First-principles data

[PBE0@PBE] rock-salt CaO [Fm-3m], -0.8% uniaxial strain along [111]: theoretical direct gap Eg,dir = 6.756 eV [experiment: unstrained CaO (Fm-3m): smallest direct gap 7.08 eV (assigned to Γ though others put the least direct gap at X, at an unstated temperature)]
[HSE06@PBE] tetragonal barium peroxide [I4/mmm, No. 139], 5 GPa: theoretical direct gap Eg,dir = 3.870 eV
[GW (G0W0 from PBE)] half-Heusler TaFeSb [F-43m]: theoretical direct gap Eg,dir = 1.061 eV
[GLLB-SC] rhombohedral yttrium oxyfluoride: theoretical direct gap Eg,dir = 8.610 eV [experiment: band gap 7.2 eV (powder)]
[PBEsol+D3] MgCdS2 [P-4m2], +3% biaxial strain in the (001) plane: theoretical direct gap Eg,dir = 2.064 eV
[HSE06@PBE] B2AsSb [R3m]: theoretical direct gap Eg,dir = 2.139 eV
[GW (G0W0 from PBE)] ScInN2 [R3m]: theoretical direct gap Eg,dir = 2.049 eV
[HSE06@PBE] NaZnAs (sodium zinc arsenide) [P4/nmm, No. 129], (001) biaxial strain, ε = -1.5%: theoretical direct gap Eg,dir = 1.224 eV
[PBEsol] cadmium cyanamide [R-3m, No. 166]: theoretical direct gap Eg,dir = 2.370 eV
[HSE06] In2AlN3 [P-3m1]: theoretical direct gap Eg,dir = 2.333 eV
[GW (G0W0 from PBE)] rock-salt sodium chloride, (001) biaxial strain, ε = -0.75%: theoretical direct gap Eg,dir = 8.128 eV [experiment: unstrained NaCl (Fm-3m): band gap 8.97 eV]
[PBE+D3] sphalerite (zinc sulfide), [110] axis strained uniaxially by -1%: theoretical direct gap Eg,dir = 2.397 eV [experiment: unstrained ZnS (sphalerite, F-43m): band gap 3.6 eV]
[HSE06] cubic zinc telluride: theoretical direct gap Eg,dir = 2.262 eV [experiment: band gap 2.3 eV (bulk)]
[PBEsol+SOC] zinc-blende ZnSe [F-43m, No. 216], 0.5 GPa: theoretical direct gap Eg,dir = 1.133 eV [experiment: ZnSe (zincblende, F-43m) at ambient pressure: band gap 2.7 eV (298 K)]
[GFN1-xTB (tight binding)] AsB₂N [P-4m2, No. 115], (100) biaxial strain, ε = +2%: theoretical direct gap Eg,dir = 1.930 eV
[GLLB-SC] YGaN₂ (yttrium gallium nitride) [P3m1, No. 156]: theoretical direct gap Eg,dir = 2.372 eV
[LDA] NaYS2 [R-3m]: theoretical direct gap Eg,dir = 2.872 eV
[HSE06@PBE] lithium hexafluorotantalate [R-3, No. 148]: theoretical direct gap Eg,dir = 8.896 eV
[HSE06@PBE] ordered Mg₀.₅Zn₀.₅O [P3m1, No. 156], (0001) biaxial strain, ε = +0.75%: theoretical direct gap Eg,dir = 3.587 eV [experiment: Mg0.5Zn0.5O (alloy, P63mc): band gap 4.5 eV (film)]
[PBE0] zinc-blende SiGe [F-43m], -1.5% biaxial strain in the (001) plane: theoretical direct gap Eg,dir = 3.572 eV
[GW (G0W0 from PBEsol)] cubic boron arsenide [F-43m, No. 216], (111) biaxial strain, ε = +2.4%: theoretical direct gap Eg,dir = 3.762 eV [experiment: unstrained BAs (F-43m): smallest direct gap 4.12 eV (298 K, ellipsometry)]
[GW (G0W0 from PBEsol)] sodium bifluoride [R-3m, No. 166], 2 GPa: theoretical direct gap Eg,dir = 11.81 eV
[PBE0] zinc-blende CdTe [F-43m], at 2 GPa: theoretical direct gap Eg,dir = 2.259 eV [experiment: CdTe (cubic, F-43m) at ambient pressure: band gap 1.45 eV]
[PBE+D4] AlBN₂ [P3m1, No. 156], [1-100] axis strained uniaxially by -0.75%: theoretical direct gap Eg,dir = 5.143 eV
[HSE06@PBE] ordered Cd₀.₅Zn₀.₅Se [P-4m2, No. 115], [001] axis strained uniaxially by -1%: theoretical direct gap Eg,dir = 1.749 eV [experiment: unstrained Cd0.5Zn0.5Se (alloy, F-43m): band gap 2.1 eV (experimental value quoted from Adachi's 2009 compilation)]
[GW (G0W0 from PBE)] carobbiite (potassium fluoride), 3 GPa: theoretical direct gap Eg,dir = 10.25 eV [experiment: KF (Fm-3m) at ambient pressure: band gap 10.8 eV]
[r2SCAN] B2NP [P3m1], +0.8% uniaxial strain along [1-100]: theoretical direct gap Eg,dir = 1.003 eV
[GW (G0W0 from PBE)] As₂BGa [P-4m2, No. 115]: theoretical direct gap Eg,dir = 1.212 eV
[HSE06@PBE] rutile SnO2 [P42/mnm], -3% biaxial strain in the (001) plane: theoretical direct gap Eg,dir = 3.043 eV [experiment: SnO2 (P42/mnm): band gap 3.6 eV (n-type)]
[LDA] CuAu-ordered In₀.₅Ga₀.₅P, (001) biaxial strain, ε = -2%: theoretical direct gap Eg,dir = 1.036 eV [experiment: unstrained In0.5Ga0.5P (alloy, F-43m): band gap 1.85 eV (direct)]
[GW (G0W0 from LDA)] rock-salt strontium sulfide [Fm-3m, No. 225], 4 GPa: theoretical direct gap Eg,dir = 4.368 eV [experiment: SrS (NaCl structure, Fm-3m) at ambient pressure: smallest direct gap 4.83 eV (2 K, at X)]
[B3LYP] rock-salt sodium fluoride [Fm-3m, No. 225]: theoretical direct gap Eg,dir = 8.689 eV [experiment: band gap 12.0 eV (NaCl structure, approximate value)]